Computed values

DFT (r2SCAN) gives L12 Ni3Ge a mass density of 9.37 g/cm^3, an energy relative to the most stable decomposition products of -37 meV atom⁻¹, a cohesive energy per atom of 4.70 eV atom⁻¹ and a D(EF) of 0.53 per eV per atom. r2SCAN+U predicts that LuPaF8 in P-42m has a volume of 13 Å³ per atom. DFT (PBE) gives Ta4IrB4 in C2/m, no. 12 a total magnetic moment per atom of 0.0 μB per atom. DFT (r2SCAN) predicts that NH4PCl4 in C2/m, no. 12 has a formation energy of -0.7 eV atom⁻¹. rev-vdW-DF2 gives demicheleite-(I) (BiSI) in Pnma, no. 62 a mass density of 6.61 g/cm^3. Measurements on it find a density of 6.87 g/cm³ (298 K, X-ray). DFT (r2SCAN) predicts that NpSe3 in P21/m, no. 11 has a calculated bandgap of 0.0 eV. DFT (r2SCAN) predicts that Na3Ti4O9 in C2/m has a mass density of 3.87 g/cm^3, an energy relative to the most stable decomposition products of 125 meV atom⁻¹, a cohesive energy per atom of 5.81 eV atom⁻¹ and a D(EF) of 0.13 per eV per atom. DFT (r2SCAN) gives La3Gd3AuBi2 in P-62m a rigidity modulus of 28 GPa and an elastic modulus of 72 GPa. hybrid DFT (HSE06) predicts that beta-RbCuC2 has a calculated bandgap of 3.1 eV. hybrid DFT (HSE06) gives Be2SiO4 in Pmn21, no. 31 a total magnetic moment per atom of 0.0 μB per atom. mBJ gives CsBaTa2S6 in Cm, no. 8 a calculated Eg^dir − Eg (mBJ) of 0.53 eV. DFT (r2SCAN) gives ScOs3B4 in P63/m, no. 176 a B0 of 302 GPa. DFT (r2SCAN) predicts that ZrNiBe2 in P21/m, no. 11 (non-spin-polarized) has a mass density of 5.64 g/cm^3, a cohesive energy per atom of 4.78 eV atom⁻¹ and a D(EF) of 0.61 per eV per atom. DFT (r2SCAN) gives K2FeH6 in P-3m1 (no spin) a calculated bandgap of 0.5 eV. DFT (r2SCAN) predicts that Mn3FePt5Ga in P4/nmm has a volume of 15 Å³ per atom. DFT (r2SCAN) predicts that Mn5O4 in C222, no. 21 has a formation energy of -1.7 eV atom⁻¹. DFT (r2SCAN) predicts that antiperovskite Ca3PbO has a B0 of 58 GPa. r2SCAN+U predicts that Ni8O9 in Immm, no. 71 has a volume of 9 Å³ per atom. hybrid DFT (HSE06) predicts that KLuS2 in R-3m has a calculated bandgap of 3.3 eV. In the lab, it shows an optical gap of 4.03 eV (at room temperature, by photoluminescence excitation, on Eu-doped single-crystalline platelets). DFT (r2SCAN) predicts that rhombohedral V2O3 has a B0 of 198 GPa. As measured, it has a bulk modulus of 165.79 GPa (α-Al2O3 type (trigonal), single crystal, 273 K, isothermal, Hill average, ultrasonic pulse). DFT (r2SCAN) predicts that K2LiVO4 in C2/m, no. 12 has a total magnetic moment per atom of 0.0 μB per atom. DFT (r2SCAN) predicts that B3 BeS has a total magnetic moment per atom of 0.0 μB per atom. DFT (r2SCAN) predicts that EuB3O6 in R3 has a B0 of 162 GPa. r2SCAN+rVV10 predicts that CsCu2ICl2 in Cmcm, no. 63 has a calculated bandgap of 2.4 eV.